First-principles data

Task: estimate the r2SCAN meta-GGA result for As₂Au₂CsK₃ (space group Pm) (remark: without LO-TO splitting).
Answer: top optical phonon 208 cm⁻¹

Task: estimate the DFT (PBEsol) result for CsScO2 (space group P63/mmc) (on the lattice of CsLuO2) (remark: without LO-TO splitting).
Answer: top optical phonon 508 cm⁻¹

Task: estimate the rVV10 result for CdSe₂Sn (space group P6₃mc) (at the lattice parameters of SnZnSe₂) (remark: without LO-TO splitting).
Answer: top optical phonon 211 cm⁻¹

Task: estimate the rVV10 result for MoSSe₃Ta (space group P3m1) (remark: without LO-TO splitting).
Answer: top optical phonon 352 cm⁻¹

Q: What does r2SCAN meta-GGA give for ScIrGa2 (space group Cmcm) (at 4.5 GPa) (remark: without LO-TO splitting)?
A: The top optical phonon is 247 cm⁻¹.

Task: estimate the HSE06 hybrid DFT result for AuCs₂F₆Pb (space group Fm3̄m) (remark: without LO-TO splitting).
Answer: top optical phonon 267 cm⁻¹

Task: estimate the B1WC result for zinc titanium nitride (space group P3m1) (remark: without LO-TO splitting).
Answer: top optical phonon 730 cm⁻¹

Task: estimate the PET-OMat-S+D3(BJ) (machine-learned potential) result for AgLaLi₂P₂ (space group P3̄m1) (remark: without LO-TO splitting).
Answer: top optical phonon 427 cm⁻¹

Task: estimate the DFT (PBEsol) result for LuCuO2 (space group P63/mmc) (remark: without LO-TO splitting).
Answer: top optical phonon 738 cm⁻¹

Task: estimate the DFT (PBEsol) result for Ag₂La₂O₅ (space group C2/m) (external pressure of 2 GPa) (remark: without LO-TO splitting).
Answer: top optical phonon 570 cm⁻¹

Task: estimate the DFT-LDA result for gamma titanium monoaluminide (uniaxial strain ε = -2% along [001]) (remark: without LO-TO splitting).
Answer: top optical phonon 326 cm⁻¹

Q: What does r2SCAN meta-GGA give for Co₂GaHf (space group P4/mmm) ((001) plane strained biaxially by +3%) (remark: doubtful: the cells may be in different spin or electronic states, so their differences needn't come from the stated change; without LO-TO splitting)?
A: The top optical phonon is 239 cm⁻¹.

Task: estimate the SG4 result for AsBr₃Sr₃ (space group Pm3̄m) (remark: without LO-TO splitting).
Answer: top optical phonon 150 cm⁻¹

Task: estimate the DFT (PBEsol) result for CuLiSe (space group F4̄3m) (remark: without LO-TO splitting).
Answer: top optical phonon 343 cm⁻¹

Task: estimate the PET-OMAD-S (machine-learned potential) result for CaInN (space group P4/nmm) (remark: without LO-TO splitting).
Answer: top optical phonon 641 cm⁻¹

Task: estimate the DFT (PBEsol) result for Ga₃Mg₂SiY₆ (space group I4mm) ((001) plane strained biaxially by -0.8%) (remark: without LO-TO splitting).
Answer: top optical phonon 238 cm⁻¹

Q: What does PET-OMat-S (machine-learned potential) give for Ag₄BaSb₄Sr₃ (space group C2/m) (remark: without LO-TO splitting)?
A: The top optical phonon is 153 cm⁻¹.

Task: estimate the DFT (PBEsol) result for K₂Na₂Te₄Ti (space group C222) ((100) plane strained biaxially by -1%) (remark: without LO-TO splitting).
Answer: top optical phonon 286 cm⁻¹

Task: estimate the PET-OMat-S (machine-learned potential) result for AuCaNi (space group Imma) (remark: without LO-TO splitting).
Answer: top optical phonon 218 cm⁻¹

Q: What does HSE06 hybrid DFT give for Al₄As₄InSb (space group R3m) ((112̄0) plane strained biaxially by +1%) (remark: without LO-TO splitting)?
A: The top optical phonon is 375 cm⁻¹.

Q: What does r2SCAN meta-GGA give for AgLiNaSb (space group P6₃mc) ((0001) plane strained biaxially by -1%) (remark: without LO-TO splitting)?
A: The top optical phonon is 344 cm⁻¹.

Q: What does MACE-MPA-0 (machine-learned potential) give for ordered AlP₀.₇₅As₀.₂₅ (space group P4̄m2) (remark: without LO-TO splitting)?
A: The top optical phonon is 451 cm⁻¹.

Task: estimate the r2SCAN meta-GGA result for Cu₂Ni (space group I4/mmm) (at the lattice parameters of NiAu₂) (remark: without LO-TO splitting).
Answer: top optical phonon 145 cm⁻¹

Q: What does DFT (PBEsol) give for Sr4Ir4AlCdSi2 (space group I4mm) (remark: without LO-TO splitting)?
A: The top optical phonon is 386 cm⁻¹.

Q: What does r2SCAN+D4 give for K3ClBr2 (space group P-3m1) (at 1 GPa) (remark: without LO-TO splitting)?
A: The top optical phonon is 182 cm⁻¹.

Task: estimate the DFT (PBEsol) result for indium sesquioxide (space group C2/m) (uniaxial strain ε = -1.5% along [100]) (remark: without LO-TO splitting).
Answer: top optical phonon 645 cm⁻¹
In experiments on unstrained In2O3 (cubic bixbyite, Ia-3), the highest zone-centre phonon is 628 cm⁻¹ (powder, 300 K, Raman scattering).

Q: What does PET-OMAD-S (machine-learned potential) give for GeSe₂Sr (space group Cm) (remark: without LO-TO splitting)?
A: The top optical phonon is 182 cm⁻¹.

Task: estimate the DFT (PBEsol) result for AlBGa₂P₄ (space group R3m) (remark: without LO-TO splitting).
Answer: top optical phonon 718 cm⁻¹

Task: estimate the HSE06 hybrid DFT result for In₂O₃S₃Si₂ (space group P1) (remark: without LO-TO splitting).
Answer: top optical phonon 886 cm⁻¹

Q: What does r2SCAN meta-GGA give for MoP2 (space group Cmc21) (+1% biaxial strain in the (100) plane) (remark: without LO-TO splitting)?
A: The top optical phonon is 521 cm⁻¹.

Q: What does SevenNet-0 (machine-learned potential) give for NaNO3 (space group R32) (remark: without LO-TO splitting)?
A: The top optical phonon is 1335 cm⁻¹.
Experimentally, NaNO3 (R-3c) has a highest zone-centre phonon of 1384 cm⁻¹ (powder, film, micro-Raman).

Q: What does MACE-MPA-0 (machine-learned potential) give for HfIn₂O₆Zn (space group R3) (remark: without LO-TO splitting)?
A: The top optical phonon is 635 cm⁻¹.